Simulation summary

Within r2SCAN meta-GGA, CsKZrF6 [P312] (-3% biaxial strain in the (10-10) plane) is found to have a calculated smallest direct gap of 7.668 eV.

Cu1 Ga1 Pt2 [Fm-3m] was studied in DFT-LDA, where its density of states within about 0.2 eV of the Fermi level equals 0.463 states/eV per atom and its mean Fermi velocity equals 6.298 10⁵ m/s.

B2 Ir3 Y1 [P6/mmm] was studied in HSE06 hybrid DFT, where its density of states within about 0.2 eV of the Fermi level equals 0.194 states/eV per atom.

Within HLE16, B3 P2 Sb1 [Imm2] is found to have a calculated band gap of 1.04 eV.

Within BEEF-vdW, BaHfV2O8 [P-3m1] (remark: doubtful) is found to have a hole mass (harmonic mean over directions) of 2.288 m_e.

Al1 Au2 Zr1 [Immm] was studied in DFT-LDA, where its density of states within about 0.4 eV of the Fermi level equals 0.349 states/eV per atom.

PbSiO3 [Pm-3m] was studied in rMS-RPBEl, where its volume equals 10.4 Å³/atom. Measurements on PbSiO3 (P2/c) find a volume of 14.93 Å³/atom (diffraction).

Within PBEsol+D3(BJ), ordered Mg0.5Hg0.5S [R-3m] is found to have an energy of formation of -0.81 eV/atom.